{"formula": "tetragonal silver lanthanum molybdate", "sg": "I4̄, #82", "case": "(001) in-plane biaxial strain of +1.5%", "xc": "PBEsol", "remark": "without LO-TO splitting", "highest phonon wavenumber at q = 0 (without LO–TO splitting) [cm^-1]": 875}
{"formula": "orthorhombic SnSi₅C₆", "sg": "Pmm2, #25", "xc": "GFN1-xTB (tight binding)", "remark": "without LO-TO splitting", "highest phonon wavenumber at q = 0 (without LO–TO splitting) [cm^-1]": 873}
{"formula": "Rh2Ni", "sg": "Immm", "xc": "PBEsol", "remark": "without LO-TO splitting", "highest phonon wavenumber at q = 0 (without LO–TO splitting) [cm^-1]": 235}
{"formula": "triclinic PtSe₂Br₆", "sg": "P1̄, #2", "xc": "rev-vdW-DF2", "remark": "without LO-TO splitting", "highest phonon wavenumber at q = 0 (without LO–TO splitting) [cm^-1]": 261}
{"formula": "orthorhombic magnesium orthotitanate", "sg": "Imma, #74", "xc": "rigid-ion Morse (force field)", "remark": "without LO-TO splitting", "highest phonon wavenumber at q = 0 (without LO–TO splitting) [cm^-1]": 835, "expt.": "Mg2TiO4 (alloy, Fd-3m): highest zone-centre phonon 728 cm⁻¹ (Raman spectroscopy)"}
{"formula": "orthorhombic W₅Ag", "sg": "Cmmm, #65", "case": "(001) in-plane biaxial strain of -1%", "xc": "HSE06", "remark": "without LO-TO splitting", "highest phonon wavenumber at q = 0 (without LO–TO splitting) [cm^-1]": 211}
{"formula": "cubic LuNbAl₄", "sg": "F4̄3m, #216", "xc": "PBEsol", "remark": "without LO-TO splitting", "highest phonon wavenumber at q = 0 (without LO–TO splitting) [cm^-1]": 500}
{"formula": "tetragonal AgNi₂Ga", "sg": "P4/mmm, #123", "xc": "PET-OMat-S (machine-learned potential)", "remark": "without LO-TO splitting", "highest phonon wavenumber at q = 0 (without LO–TO splitting) [cm^-1]": 242}
{"formula": "orthorhombic Li₂GeSe₃", "sg": "Imm2, #44", "xc": "B3LYP", "remark": "without LO-TO splitting", "highest phonon wavenumber at q = 0 (without LO–TO splitting) [cm^-1]": 341}
{"formula": "zinc-blende gallium nitride", "sg": "F4̄3m, #216", "xc": "PBEsol", "remark": "without LO-TO splitting", "highest phonon wavenumber at q = 0 (without LO–TO splitting) [cm^-1]": 534, "expt.": "highest zone-centre phonon 552 cm⁻¹"}
{"formula": "trigonal VTiSiC₃", "sg": "P3m1, #156", "xc": "PET-OMAD-S (machine-learned potential)", "remark": "without LO-TO splitting", "highest phonon wavenumber at q = 0 (without LO–TO splitting) [cm^-1]": 779}
{"formula": "hexagonal Ti₄Mg₃", "sg": "P6/mmm, #191", "case": "same cell size and shape as Ti₄Al₃", "xc": "HSE06", "remark": "without LO-TO splitting", "highest phonon wavenumber at q = 0 (without LO–TO splitting) [cm^-1]": 534}
{"formula": "trigonal Ca₂In₂Se₅", "sg": "P3̄m1, #164", "xc": "PET-MAD-S 1.6+D3(BJ) (machine-learned potential)", "remark": "without LO-TO splitting", "highest phonon wavenumber at q = 0 (without LO–TO splitting) [cm^-1]": 290}
{"formula": "rhombohedral lithium gallium telluride", "sg": "R3̄m, #166", "xc": "HSE06", "remark": "without LO-TO splitting", "highest phonon wavenumber at q = 0 (without LO–TO splitting) [cm^-1]": 252, "expt.": "LiGaTe2 (I-42d): highest zone-centre phonon 340 cm⁻¹ (Raman and infrared spectra)"}
{"formula": "orthorhombic germanium disulfide", "sg": "Ibam, #72", "xc": "LDA", "remark": "without LO-TO splitting", "highest phonon wavenumber at q = 0 (without LO–TO splitting) [cm^-1]": 446}
{"formula": "hexagonal Nb₂ZnC", "sg": "P6₃/mmc, #194", "xc": "HSE06", "remark": "without LO-TO splitting", "highest phonon wavenumber at q = 0 (without LO–TO splitting) [cm^-1]": 677}